Simulation summary

LDA gives CsPt2Se3 [R-3m, no. 166] a V/N of 27.0 Å³/atom.

GGA-PBE predicts that Sn2STe [P4/mmm, no. 123] (at 1 GPa) has a V/N of 28.7 Å³/atom.

WC predicts that PdCo3 [Cmmm] has an average Fermi velocity of 2.750 10⁵ m/s, a spin polarization around the Fermi energy of -76.71 % and a highest spin moment of any atom of 1.825 μB.

MACE-MPA-0 (machine-learned potential) predicts that Fe3IrPt3Ni5 [Pmmm, no. 47] has a bulk modulus of 221 GPa.

r2SCAN+D3(BJ) gives Hf2SnSe4Te2 [P3m1] a density of 7.102 g/cc, a ⟨d_NN⟩ of 2.751 Å, an a of 3.833 Å, a c of 19.24 Å and an average Sn-site bond length (6 nearest neighbors) of 2.716 Å.

As measured, ThAl2 (P6/mmm) has a formation enthalpy of -140 kJ/mol (298 K, direct synthesis calorimetry). MACE-MPA-0 (machine-learned potential) gives AlB2-type ThAl2 a ΔE_f of -0.45 eV atom⁻¹.

GFN1-xTB (tight binding) predicts that Al3P2As [P-3m1] (remark: without LO-TO splitting) has an ω_max(Γ) of 281 cm^-1.

GGA-PBEsol predicts that TiWSe2 [P-3m1, no. 164] has a density of states within about 0.2 eV of the Fermi energy of 0.729 states/eV per atom and an average Fermi velocity of 3.891 10⁵ m/s.

GGA-PBE gives an atomically thin sheet of TaVMo2Se8 a workfunction of 5.42 eV.

When unstrained GaSe (hexagonal, P63/mmc) is measured, the electron mass is 0.5 m_e (in the basal plane). PBEsol+D3(BJ) gives β-gallium(II) selenide [P63/mmc, no. 194] (+2.4% biaxial strain in the (0001) plane, other dimensions held) (remark: doubtful: the gap is so narrow that the bands may be inverted) a m_e* of 0.07 mₑ.

RPBE predicts that InPS4 [I-4, no. 82] has a m_e* of 0.46 mₑ.

GGA-PBEsol predicts that Cd2Sn [P63/mmc] (at 6 GPa) has a density of states within about 0.2 eV of the Fermi energy of 0.409 states/eV per atom.

Experimentally, Fe0.5Ni0.5 (alloy, Fm-3m) has an ordered moment of 2.6 μB (for Fe, neutron diffraction and magnetometry). AM05 predicts that FeNi [Pm-3m, no. 221] has a density of states within about 0.2 eV of the Fermi energy of 1.632 states/eV per atom, an average Fermi velocity of 2.550 10⁵ m/s, a spin polarization around the Fermi energy of -79.47 % and a highest spin moment of any atom of 2.700 μB.

r²SCAN predicts that a sheet of CdSn3O4 (on the lattice of PbSn3O4) (remark: doubtful) has a CBM depth below vacuum of 2.71 eV.

rSCAN gives RuCuCo [P3m1, no. 156] a magnetization M of 0.00 μB/atom.

GGA-PBE gives YSc2InN4 [R3m, no. 160] a directional harmonic mean hole mass ⟨1/m_h*⟩⁻¹ of 0.420 mₑ.

PET-OMAD-S (machine-learned potential) gives Sr2HgH6 [I4/mmm, no. 139] an elastic stiffness coefficient c44 of 22.45 GPa, a ν_H of 0.282, a polycrystalline P-wave velocity of 3.388 km/s, a shear sound speed (polycrystalline) of 1.868 km/s and a θ_D from elastic constants of 268.0 K.

Experiment gives HfN (Fm-3m) a formation enthalpy of -369.4 kJ/mol (NaCl type). TPSS predicts that δ-hafnium mononitride has a ΔE_f of -1.85 eV atom⁻¹.

Experiment gives Na2Ti2Sb2O (I4/mmm) a volume of 20.40 Å³/atom (diffraction). MACE-MPA-0 (machine-learned potential) gives Na2Ti2Sb2O [I4/mmm, no. 139] a V/N of 20.5 Å³/atom.

GGA-PBEsol gives HgZn3S2Se2 [P3m1, no. 156] (remark: doubtful) an average high-frequency dielectric constant of 8.039 and a long-wavelength index of refraction (isotropic average) of 2.835.

GGA-PBEsol predicts that GeSiN2O [Cm, no. 8] (-3.6% biaxial strain in the (001) plane, other dimensions held) has a ⟨d_NN⟩ of 1.693 Å and a maximum distance from Ge to its first-shell neighbors of 1.828 Å.

SevenNet-0 (machine-learned potential) gives Zr3Ti2N5 [C2/m, no. 12] (-3% biaxial strain in the (100) plane) an elastic strain energy of 36.06 meV atom⁻¹ and a mean biaxial stress (tension positive) of -17.89 GPa.

GGA-PBE predicts that a sheet of Bi4SeTe5 (+2.4% uniaxial strain in its plane, at right angles to a shortest lattice vector) has a valence band maximum below the vacuum level of 5.35 eV.

GGA-PBE predicts that Li2TaNbO6 [P4/m, no. 83] has a calculated band gap of 2.06 eV.